Simulation summary

Ga2Si2O7 (P21/c)
functional: HSE06 hybrid DFT
calculated energy band gap: 5.83 eV

calcium magnesium beryllium telluride (CaMgBe2Te4) (I-4, no. 82)
functional: HSE06 hybrid DFT
calculated energy band gap: 2.56 eV

Ag4Mg3O8Te (R-3m, no. 166)
functional: r2SCANh
calculated energy band gap: 1.64 eV

strontium tin sulfide (SrSnS2) (R-3m, no. 166)
functional: r2SCAN+rVV10
calculated energy band gap: 1.54 eV

barium platinum telluride (BaPtTe2) (Cmcm, no. 63)
functional: HSE06 hybrid DFT
calculated energy band gap: 0.10 eV

scandium vanadium oxide (ScVO4) (C2/c, no. 15)
functional: HSE06 hybrid DFT
calculated energy band gap: 3.49 eV
observed: ScVO4 (I41/amd): optical gap 3.49 eV (77 K, lowest band of the luminescence excitation spectrum)

Al7LiN6O2 (P2/m, no. 10)
functional: r2SCAN meta-GGA
calculated energy band gap: 4.58 eV

magnesium vanadium sulfide (Mg4VS5) (I4/m, no. 87)
functional: HSE06 hybrid DFT
calculated energy band gap: 3.06 eV

Bi2S2Te (P3m1, no. 156)
functional: HSE06 hybrid DFT
calculated energy band gap: 1.15 eV

calcium lutetium telluride (CaLu2Te4) (R-3m, no. 166)
functional: G0W0 with spin-orbit coupling
calculated energy band gap: 1.98 eV

pyrochlore Gd2Mo2O7
functional: r2SCAN meta-GGA
calculated energy band gap: 0.00 eV

Tm3YS6 (R3)
functional: HSE06 hybrid DFT
remark: 4f levels left out
calculated energy band gap: 3.47 eV